Within DFT (PBEsol), cubic Ni₇Hg (Fm3̄m, #225) is found to have an atomic volume of 11.6 A^3/atom. hexagonal La (P6₃/m, #176) was studied in DFT (PBEsol), where its atomic volume equals 34.5 A^3/atom. Measurements on La (Fm-3m) find a volume of 37.30 Å³/atom (diffraction). Within WC, tetragonal Zr₂PtNi₃In₂ (P4̄m2, #115) is found to have an atomic volume of 16.0 A^3/atom. Within PET-OMat-S (machine-learned potential), Zn3Hg2STe4 (R3m) is found to have an atomic volume of 30.5 A^3/atom. Within DFT (PBEsol), tetragonal Zr₄Ni₄LiAg (P4/m, #83) is found to have an atomic volume of 16.2 A^3/atom. Within SevenNet-l3i5+D3(BJ) (machine-learned potential), GaAsO4 (C2221) is found to have an atomic volume of 14.6 A^3/atom. In the lab, GaAsO4 (P3121) shows a volume of 13.63 Å³/atom (293 K, diffraction). Within DFT (r2SCAN), tetragonal Sr₂NiO₃Br (P4/nmm, #129) is found to have an atomic volume of 16.6 A^3/atom. SnGeS3 (P-31m) was studied in r2SCAN+rVV10, where its atomic volume equals 22.9 A^3/atom. Experiment gives SnGeS3 (P21/c) a volume of 24.47 Å³/atom (diffraction). hexagonal LiCa₂AgP₂ (P6̄m2, #187) was studied in AM05, where its atomic volume equals 19.6 A^3/atom. Within DFT (PBEsol), tetragonal MnGaSn (I4/mmm, #139) (no spin) is found to have an atomic volume of 16.6 A^3/atom. cubic YGa₃ (Pm3̄m, #221) was studied in DFT (PBEsol), where its atomic volume equals 18.6 A^3/atom. tetragonal Cs₂NbO₃F (I4mm, #107) was studied in SevenNet-0 (machine-learned potential), where its atomic volume equals 19.7 A^3/atom.